DFT results

| formula | symmetry | case | functional | remark | result | measured |
|---|---|---|---|---|---|---|
| HfTa2CN2 | I4mm | - | HSE06 hybrid DFT | - | formation energy -1.16 eV/atom | - |
| WIrNiSi3 | Pmm2 | - | r2SCAN meta-GGA | - | calculated band gap 0.00 eV | - |
| Sr3CaBr8 | I4/mmm | +1.5% uniaxial strain along [001] | GW (G0W0 from r2SCAN) | - | calculated band gap 6.17 eV | - |
| Sr2LaTaO6 | C2/m | - | HSE06 hybrid DFT | - | density 6.489 g/cm³; mean distance to the nearest neighbour 2.137 Å; lattice constant a 10.19 Å; lattice constant b 5.976 Å; lattice constant c 5.995 Å; β of the conventional cell 124.1 ° | - |
| Heusler Co2FeSn | Fm-3m | - | rMS-RPBEl | - | net magnetic moment 1.49 μB/atom | Co2FeSn (Fm-3m): saturation moment per atom 1.295 μB (film, 5 K, magnetometry) |
| ordered MgSiP1.5As0.5 | C2 | - | WC | - | calculated band gap 1.18 eV | - |
| Cd4Co | I4/m | +2.25% biaxial strain in the (001) plane | vdW-DF3-opt2 | doubtful | volume 19.6 Å³/atom | - |
| ordered Cs0.5K0.5BiO2 | C2 | - | SevenNet-0 (machine-learned potential) | without LO-TO splitting | highest zone-center phonon frequency 543 cm-1 | - |